Computed values

orthorhombic Sm$_2$InTe (space group Cmcm); r2SCAN+rVV10; theoretical density 7.57 g/cm³; energy relative to the most stable decomposition products -33 meV atom⁻¹; D(E$_F$) 0.48 per eV per atom
triclinic copper(II) hexafluorotitanate (space group P$\bar{1}$); r2SCAN+rVV10; theoretical density 3.90 g/cm³; energy relative to the most stable decomposition products -20 meV atom⁻¹; cohesive energy of the solid 4.80 eV atom⁻¹
Sr8Ta15NbO48 (space group P1); r2SCANh; calculated band gap 4.61 eV
Fe5Pt (space group Cmmm); DFT-r2SCAN; incompressibility 195 GPa
orthorhombic Y$_2$CuSi$_3$ (space group Fmmm), (111)-oriented surface; RPBE; DFT (RPBE) adsorption energy for N* -0.79 eV
tetragonal La$_2$MgCo$_2$ (space group P4/mbm); DFT-r2SCAN; theoretical density 5.82 g/cm³; energy relative to the most stable decomposition products 129 meV atom⁻¹; cohesive energy of the solid 3.76 eV atom⁻¹; D(E$_F$) 0.59 per eV per atom
tetragonal Cd$_5$Al$_2$Te$_8$ (space group I$\bar{4}$m2); derived from HSE06, and from the study of doping limits (r2SCAN+rVV10, against HSE06's band edges); doping-limit window width 1.12 eV
triclinic ZrSn$_4$O$_{10}$ (space group P$\bar{1}$); py-sc-fermi, on r2SCAN's energies with HSE06's band edges; Fermi level relative to the VBM at 300 K 1.15 eV; log10 valence-band hole density (cm⁻³, T = 300 K) 0.40; log10 of the dissolved p-type dopant concentration in atoms/cm³ 15.9
CdSc$_2$S$_4$ thiospinel; DFT-r2SCAN; incompressibility 77 GPa
orthorhombic SrGa$_2$B$_2$O$_7$ (space group Cmcm); DFT-HSE06; formation enthalpy -2.46 eV atom⁻¹
monoclinic Sc$_5$AsS$_4$ (space group C2/m); DFT-r2SCAN; atomic volume 18.2 Å3/atom
monoclinic Cu$_{16}$Cd$_7$GeSi$_8$Se$_{24}$S$_8$ (space group Cm), (001)-oriented surface; DFT-r2SCAN; surface formation energy 0.64 J m⁻²
K3BiCd2O6 (space group C2/m); DFT-HSE06; calculated lowest direct bandgap 2.68 eV
orthorhombic ZnInAlO$_4$ (space group Cmcm); DFT-r2SCAN; electronic dielectric permittivity ε$_{el}$ (r2SCAN meta-GGA) 3.68
paramelaconite (Cu$_4$O$_3$); DFT-r2SCAN; noncollinear stabilization energy relative to the most stable collinear configuration 0.0 meV per magnetic atom; energy gain of noncollinear order at fixed geometry 0.0 meV per magnetic atom; noncoplanar energy gain ΔE vs. the lowest collinear or coplanar spin arrangement 0.0 meV per magnetic atom; energy gain of the lowest magnetic state found (collinear or noncollinear) over the trial's own order 0.0 meV per magnetic atom; m$_{net}$ per magnetic atom (spins free to rotate) 0.00 μB; magnetization allowing for noncollinear spins 0.00 T
rhombohedral FeCo$_6$ (space group R$\bar{3}$), (0001)-oriented surface; RPBE; DFT (RPBE) adsorption energy for N* -0.27 eV
monoclinic Pb$_{15}$Zr$_{16}$ReO$_{48}$ (space group Cm); DFT-r2SCAN; incompressibility 110 GPa
monoclinic Sr$_7$HgTi$_{12}$O$_{32}$ (space group Cm); DFT-HSE06; net magnetization 0.00 μB per atom
tetragonal Ac$_2$InTe (space group P4/mmm), (210)-oriented surface; DFT-r2SCAN; surface formation energy 0.66 J m⁻²
tetragonal ordered Zr$_{0.5}$Ti$_{0.5}$As (space group P4/mmm); DFT-r2SCAN; atomic volume 19.2 Å3/atom
CuGa3P2Se2 (space group P-4m2), gap: HSE06, wavelength: 589, thickness: 500; DFT-r2SCAN; calculated E$_P$ at the smallest direct gap 3.09 eV
monoclinic Ni$_5$O$_6$ (space group C2/m); DFT-r2SCAN; particle elongation (Gibbs–Wulff construction) 1.01; flatness of the equilibrium crystal shape 1.13; surface area fraction of the dominant form on the equilibrium crystal shape 52 %; area-averaged γ of the equilibrium crystal shape (ECS) 1.054 J m⁻²; nanoparticle formation energy (size 5 nm) -1.015 eV atom⁻¹
MnPtSb6 (space group C2/m); DFT-r2SCAN; incompressibility 49 GPa
Ta5B6 (space group Cmmm), (131) surface; DFT-r2SCAN; surface formation energy 2.95 J m⁻²
monoclinic Sc$_3$HfO$_6$ (space group P2$_1$/m); r2SCAN, with faces that a learned potential relaxed and DFT didn't; nanoparticle formation energy ΔE$_f$ at a size of 5 nm, using slab models relaxed only with a machine-learned interatomic potential -3.516 eV atom⁻¹
orthorhombic Mn$_5$GeSi$_2$ (space group Amm2), double counting: fixed, kelvin: 600; r2SCAN+DMFT at 600 K with a fixed double counting, paramagnetic; DMFT bandgap E$_g$ in the PM phase 0.0 eV; highest DMFT-calculated instantaneous local moment along the quantization axis 2.95 μB
monoclinic CdSnSbAs (space group Cc); r2SCAN+rVV10; calculated band gap 0.00 eV
monoclinic Cs$_6$GaSb$_3$ (space group P2$_1$/m); DFT-HSE06; atomic volume 45.8 Å3/atom; vs experimental value: volume = 44.01 Å³/atom (diffraction)
tetragonal MgHgSn$_2$As$_4$ (space group I$\bar{4}$); DFT-HSE06; calculated lowest direct bandgap 0.46 eV; calculated E$_{gap}$ with SO coupling 0.34 eV
monoclinic Sc$_7$Pt$_2$S$_2$ (space group C2/m), (001)-oriented surface; DFT-r2SCAN; workfunction 3.04 eV
tetragonal Ag$_{16}$GaAl$_7$B$_8$O$_{32}$ (space group I$\bar{4}$); DFT-HSE06; calculated band gap 2.36 eV
tetragonal Sr$_3$Ni$_2$O$_6$ (space group I4/mmm), (101)-oriented surface; DFT-r2SCAN; surface formation energy 0.90 J m⁻²